{"formula": "TiPt₂S₂Se₄", "sg": "P3m1", "xc": "HSE06+D3(BJ)", "remark": "without LO-TO splitting", "maximum zone-center phonon frequency (no LO-TO splitting) [cm-1]": 354}
{"formula": "2H-WS2", "sg": "P63/mmc", "case": "+0.75% biaxial strain in the (0001) plane", "measured": "unstrained WS2 (P63/mmc): smallest direct gap 1.97 eV (spectroscopic ellipsometry)", "xc": "r2SCAN+D3(BJ)", "calculated minimum direct band gap [eV]": 1.794}
{"formula": "GaAl₃N₂P₂", "sg": "P3m1", "xc": "LDA", "lowest zone-centre optic mode frequency (negative when imaginary) [cm-1]": 78.80}
{"formula": "Pd₄PtAg₄", "sg": "I4/mmm", "case": "under uniaxial strain of +1% in the [001] direction", "xc": "PET-OMat-S (machine-learned potential)", "volume per atom [A^3/atom]": 16.3}
{"formula": "PtPdCo₄", "sg": "F-43m", "xc": "PBEsol", "elastic tensor component C44 [GPa]": 96.45, "maximum zone-centre vibrational frequency of the computational cell [cm-1]": 392.8, "maximum spin magnetic moment on a single atom [μ_B]": 1.851, "Poisson's ratio νH in the Hill approximation": 0.339, "longitudinal wave velocity of the polycrystalline aggregate [km/s]": 5.255, "aggregate shear-wave velocity VS [km/s]": 2.596}
{"formula": "T′-phase lanthanum cuprate", "xc": "MS1", "calculated electronic band gap [eV]": 0.00}
{"formula": "ScSBr", "sg": "C2/m", "xc": "LDA", "remark": "doubtful: it includes the strain energy of another functional's geometry", "formation energy per atom [eV per atom]": -1.93}
{"formula": "FeNiP", "sg": "P-62m", "case": "+3.6% shear strain between [11-20] and [0001]", "xc": "r2SCAN+rVV10", "DOS near EF (about ±0.2 eV) [states/eV per atom]": 0.620, "spin polarisation near the Fermi level [%]": -36.40, "maximum spin magnetic moment on a single atom [μ_B]": 2.323, "E_strain [meV atom⁻¹]": 4.039, "stress in shear [GPa]": 3.319}
{"formula": "Ni₅Al₃", "sg": "Cmmm", "case": "+2% (100) biaxial strain", "xc": "LDA (VWN)", "DOS near EF (about ±0.2 eV) [states/eV per atom]": 0.525}
{"formula": "beta-Ga2Se3", "sg": "Cc", "measured": "Ga2Se3 (F-43m): Young's modulus 60.5 GPa (Berkovich nanoindentation)", "xc": "r²SCAN", "modulus of rigidity (Hill average) [GPa]": 22.87, "polycrystalline Young's modulus (Hill) [GPa]": 55.95, "Poisson's ratio νH in the Hill approximation": 0.223, "longitudinal wave velocity of the polycrystalline aggregate [km/s]": 3.605, "aggregate shear-wave velocity VS [km/s]": 2.153}
{"formula": "LaRu₂SiAs", "sg": "I4mm", "case": "-0.5% (001) biaxial strain", "xc": "HISS", "volume per atom [A^3/atom]": 17.7}
{"formula": "Cu₄As", "sg": "I4/m", "xc": "LDA", "volume per atom [A^3/atom]": 12.0}
{"formula": "NiRhCu₈", "sg": "P2/m", "xc": "r²SCAN", "lowest zone-centre optic mode frequency (negative when imaginary) [cm-1]": 64.77}
{"formula": "In₃GaAs₃Sb", "sg": "R3m", "xc": "MACE-MPA-0 (machine-learned potential)", "modulus of rigidity (Hill average) [GPa]": 21.30, "polycrystalline Young's modulus (Hill) [GPa]": 55.91, "elastic tensor component C11 [GPa]": 84.88, "elastic tensor component C12 [GPa]": 35.26, "elastic tensor component C13 [GPa]": 29.19, "elastic tensor component C33 [GPa]": 90.96}
{"formula": "Ni2B", "sg": "C2/m", "measured": "Ni2B (I4/mcm): volume 8.82 Å³/atom (diffraction)", "xc": "HSE06", "volume per atom [A^3/atom]": 8.7}
{"formula": "CaCuZn", "sg": "Imma", "xc": "PET-OMAD-S (machine-learned potential)", "formation energy per atom [eV per atom]": -0.17}